Simulation summary

NbTaC2 in R-3m was studied in DFT (PBEsol), where its mean atomic volume equals 11.0 Å³ per atom.

Within DFT (r2SCAN), Co4Ga3Ge in Im-3m is found to have a mean atomic volume of 11.7 Å³ per atom.

Cd2Ti4N in Fd-3m was studied in DFT (r2SCAN), where its mean atomic volume equals 15.5 Å³ per atom.

Sn2Cs2ICl5 in Amm2 was studied in r²SCAN+rVV10, where its mean atomic volume equals 36.4 Å³ per atom.

SnMg3Cs2P4 in P-3m1 was studied in r²SCAN+rVV10, where its mean atomic volume equals 27.5 Å³ per atom.

Within DFT (r2SCAN), VErO4 in I4_1/amd is found to have a mean atomic volume of 12.9 Å³ per atom. When it is measured, the volume is 13.17 Å³/atom (diffraction).

Within hybrid DFT (HSE06), BiAuO2 in P21/m is found to have a mean atomic volume of 17.9 Å³ per atom.

Within DFT (r2SCAN), V2GeN in P6_3/mmc is found to have a mean atomic volume of 11.9 Å³ per atom.

Within DFT (r2SCAN), Ni15Fe4As in C2/m is found to have a mean atomic volume of 10.9 Å³ per atom.

Within r²SCAN+rVV10, In3AlAs4 in P-43m is found to have a mean atomic volume of 26.6 Å³ per atom.

Bi3ScO6 in R-3 was studied in HSEsol, where its mean atomic volume equals 15.6 Å³ per atom.

NASICON-type RbZr2As3O12 was studied in DFT (r2SCAN), where its mean atomic volume equals 16.5 Å³ per atom.

Within DFT (r2SCAN), InCuTi in Cmcm is found to have a mean atomic volume of 16.4 Å³ per atom.

Within r²SCAN+rVV10, Ti5Ga3 in P63/mcm is found to have a mean atomic volume of 16.3 Å³ per atom. Experimentally, it has a volume of 16.55 Å³/atom (diffraction).

Pr2Si2O7 in P2_1/c was studied in hybrid DFT (HSE06), where its mean atomic volume equals 14.1 Å³ per atom. In the lab, it shows a volume of 13.87 Å³/atom (diffraction).

Within DFT (r2SCAN), Sc4TeS2 in R-3m is found to have a mean atomic volume of 21.1 Å³ per atom.

Within r²SCAN+rVV10, ScRhSi2 in Pnma is found to have a mean atomic volume of 15.0 Å³ per atom. In the lab, it shows a volume of 15.06 Å³/atom (diffraction).

Within DFT (r2SCAN), LiIrSn2 in Fm-3m is found to have a mean atomic volume of 17.5 Å³ per atom.

SnBa2Te3 in Pnma was studied in r²SCAN+rVV10, where its mean atomic volume equals 44.5 Å³ per atom.

Within HSEsol, Bi3ScBa3 in Cmce is found to have a mean atomic volume of 41.4 Å³ per atom.

Within vdW-DF3-opt2, Y2Br3 in C2/m is found to have a mean atomic volume of 29.0 Å³ per atom.

Within hybrid DFT (HSE06), Ag2SiP2 in I-42d is found to have a mean atomic volume of 18.9 Å³ per atom.

Within r²SCAN+U, BaNi2(AsO4)2 in R-3 is found to have a mean atomic volume of 12.9 Å³ per atom. Measurements on it find a volume of 12.82 Å³/atom (diffraction).

Within DFT (r2SCAN), WNi3 in I4/mmm is found to have a mean atomic volume of 11.6 Å³ per atom.

PbTi3B in Pm-3m was studied in DFT (r2SCAN), where its mean atomic volume equals 16.3 Å³ per atom.

BiSc24In7S48 in R3 was studied in r²SCANh, where its mean atomic volume equals 21.5 Å³ per atom.

Ag3Pd2Y3 in Cmcm (non-spin-polarized) was studied in r²SCAN+rVV10, where its mean atomic volume equals 21.8 Å³ per atom.

Within DFT (r2SCAN), Cu7Pt4 in P-1 is found to have a mean atomic volume of 13.1 Å³ per atom.

V16TiMg3O36 in P1 was studied in r²SCAN+U, where its mean atomic volume equals 11.4 Å³ per atom.

Within hybrid DFT (HSE06), Cs3Tl(TeO3)2 in P-3 is found to have a mean atomic volume of 26.1 Å³ per atom.

Within DFT (r2SCAN), IrYGe in Pnma is found to have a mean atomic volume of 18.7 Å³ per atom.

VCrO4-III was studied in r²SCAN+rVV10, where its mean atomic volume equals 11.3 Å³ per atom. In the lab, it shows a volume of 11.38 Å³/atom (diffraction).